Calculated properties

PBE gives KCo₂Hg₉ (P6/mmm, #191) (ε_[11̄00] = +1%, uniaxial) a net magnetization of 0.20 μB per atom.

PBE predicts that ordered Ga₀.₅Al₁.₅O₃ (R3̄, #148) has an average volume per atom of 9.1 Å³ per atom.

PBEsol predicts that SnSi₅Ge₆ (C2, #5) (-2% (010) biaxial strain) has an a of 12.33 Å, a b of 5.712 Å, a cell length c of 7.812 Å, a crystal density of 4.423 g/cm3, an average nearest-neighbour interatomic distance of 2.393 Å and a smallest first-neighbour distance of silicon of 2.372 Å.

WC predicts that PtPd (Fd3̄m, #227) (remark: doubtful: it includes the strain energy of another functional's geometry) has an energy difference ΔE with respect to the R3̄m ordered configuration of 0.967 meV/atom.

EAM (force field) gives PdAu (I4/mmm, #139) an average volume per atom of 15.8 Å³ per atom.

vdW-DF2 predicts that Li4Cl3Br (Cmmm) (-3% uniaxial strain along [100], other dimensions held) (remark: without LO-TO splitting) has a highest phonon wavenumber at q = 0 (without LO–TO splitting) of 414 cm-1.

LAK gives face-centered cubic gold an average volume per atom of 19.3 Å³ per atom. When it is measured, the volume is 16.88 Å³/atom (293 K, diffraction).

PBEsol predicts that PtNiCu2Al4 (Pmmm) (+2% biaxial strain in the (001) plane) has an a of 3.073 Å, a b of 5.957 Å, a cell length c of 5.745 Å, a crystal density of 7.718 g/cm3, an average nearest-neighbour interatomic distance of 2.559 Å and a smallest first-neighbour distance of aluminum of 2.541 Å.